Compound; Space group; Method; Volume [Å³ per atom]; lab value
C40 niobium disilicide; P6222, No. 180; r²SCAN; 14.6; volume = 14.60 Å³/atom (diffraction)
Ga2CdSiP4; P-42m, No. 111; r²SCAN; 20.8; -
AlFeCsH6; P-3m1, No. 164; r2SCAN+rVV10; 16.9; -
Fe6CO2F18; P-3m1, No. 164; r2SCAN+U+rVV10; 13.3; -
Pt6NiI14; Cmce, No. 64; r²SCAN; 36.8; -
Bi2SnNa3; Cmcm, No. 63; r2SCAN+rVV10; 27.0; -
SnNd2S4; I-42d, No. 122; r²SCAN; 23.1; -
Mg6LuKS8; R-3m, No. 166; r²SCAN; 23.3; -